First-principles data

Q: What does r2SCAN meta-GGA give for Hg₂Mn₂S₃Te in Pm (in the Pb₂Mn₂S₃Te lattice)?
A: The maximum local spin moment is 4.327 Bohr magnetons.

Q: What does r2SCAN meta-GGA give for Be₂Cd₃SSe₄ in Imm2?
A: The V/N is 22.9 Å^3/atom.

Task: estimate the HISS result for InAl₅As₃P₃ in P3m1.
Answer: V/N 22.2 Å^3/atom

Task: estimate the DFT-LDA result for PbB₂SnO₆ in R3̄.
Answer: relative permittivity εr (electronic contribution, averaged over directions) 3.993, static refractive index n(0) averaged over directions 1.998 and birefringence (ne − no) -0.104

Q: What does PBEsol+D3 give for CuAl₂O₄ spinel (remark: doubtful: it includes the strain energy of another functional's geometry)?
A: The enthalpy of formation is -2.34 eV per atom.
Experiment gives it a formation enthalpy of -1823 kJ/mol (298 K).

Q: What does r2SCAN meta-GGA give for PbGe₃Si in Imm2 (ε_[010] = +1.5%, uniaxial)?
A: The longest Ge–X distance (X = first-shell neighbor) is 2.682 Å and the average transverse strain is -0.381 %.

Task: estimate the r2SCAN meta-GGA result for V₂Pd₅Rh in I4/mmm (remark: doubtful).
Answer: ρ_calc 10.66 g cm⁻³, mean NN distance 2.698 Å, lattice parameter along the a axis 5.397 Å, unit cell dimension c 7.885 Å and avg. NN distance at the Rh site (12 neighbors) 2.728 Å

Q: What does HSE06 hybrid DFT give for Cu2Al2SeS3 in C2 (+1% uniaxial strain along [010])?
A: The computed bandgap energy is 2.84 eV.

Q: What does r2SCAN meta-GGA give for Y₂AuAg₃ in P4mm?
A: The enthalpy of formation is -0.50 eV per atom.

Q: What does DFT-LDA give for Fe₃PbGe₂ in P6̄m2 (in the Fe₃Sn₂Pb lattice)?
A: The total magnetic moment per atom is 1.20 μB per atom.

Task: estimate the HSEsol result for wurtzite GaP in P6₃mc.
Answer: computed bandgap energy 2.09 eV
When GaP (P63mc) is measured, the band gap is 2.19 eV (nanostructure, film, 10 K, photoluminescence excitation).

Task: estimate the HSE06 hybrid DFT result for GeSiCSn in P-4m2.
Answer: computed bandgap energy 0.00 eV

Task: estimate the revTPSS result for Cd₄SnS₅ in I4/mmm (remark: doubtful: it includes the strain energy of another functional's geometry).
Answer: enthalpy of formation -0.51 eV per atom

Q: What does EAM (force field) give for PtAu₅ in Cmmm (-2.4% equibiaxial strain in (100))?
A: The V/N is 17.4 Å^3/atom.

Q: What does PET-OMat-S+D3(BJ) (machine-learned potential) give for Mg₂CaI₆ in C2/m?
A: The enthalpy of formation is -1.56 eV per atom.

Task: estimate the GGA-PBEsol result for Ag₂Ga₂STe₃ in C2.
Answer: hole effective mass (harmonic mean over directions) 0.128 m_0, shear modulus (VRH average) 18.44 GPa, E_Hill 49.52 GPa, Poisson's ratio (Voigt–Reuss–Hill average) 0.343 and longitudinal wave speed cL in a polycrystal 3.630 km/s

Q: What does rVV10 give for ZrTiTe₄ in C2/m (ε_[100] = +1.2%, uniaxial)?
A: The lowest zone-center optical phonon frequency (negative if imaginary) is 47.82 cm-1.

Q: What does TPSSh give for In₂AlGaP₂Sb₂ in Cm (-1.6% equibiaxial strain in (010))?
A: The computed bandgap energy is 1.18 eV.

Task: estimate the r2SCAN meta-GGA result for Sc2AgGa in P4/mmm (remark: doubtful).
Answer: ⟨vF⟩ 3.477 10⁵ m/s

Q: What does GGA-PBEsol give for NaCaCdAs in F4̄3m?
A: The shear modulus (VRH average) is 22.57 GPa, the E_Hill is 56.61 GPa, the stiffness matrix element C11 is 69.49 GPa, the stiffness matrix element C12 is 22.87 GPa, the stiffness matrix element C44 is 22.08 GPa and the Poisson's ratio (Voigt–Reuss–Hill average) is 0.254.

Q: What does MACE-MPA-0+D3(BJ) (machine-learned potential) give for CsNaTa₂O₆ in Fm3̄m?
A: The shear modulus (VRH average) is 113.0 GPa, the E_Hill is 281.1 GPa, the stiffness matrix element C11 is 373.1 GPa, the stiffness matrix element C12 is 86.86 GPa, the stiffness matrix element C44 is 96.51 GPa and the Poisson's ratio (Voigt–Reuss–Hill average) is 0.243.

Q: What does DFT-LDA give for TaNi₂Al₃ in P4/mmm (remark: doubtful: it includes the strain energy of another functional's geometry)?
A: The enthalpy of formation is -0.56 eV per atom.

Task: estimate the r2SCAN meta-GGA result for BaAsF in Cmcm (remark: without LO-TO splitting).
Answer: highest-frequency Γ mode without LO–TO splitting 243 cm-1

Task: estimate the GGA-PBEsol result for LiSrCuClF₅ in P1.
Answer: V/N 14.3 Å^3/atom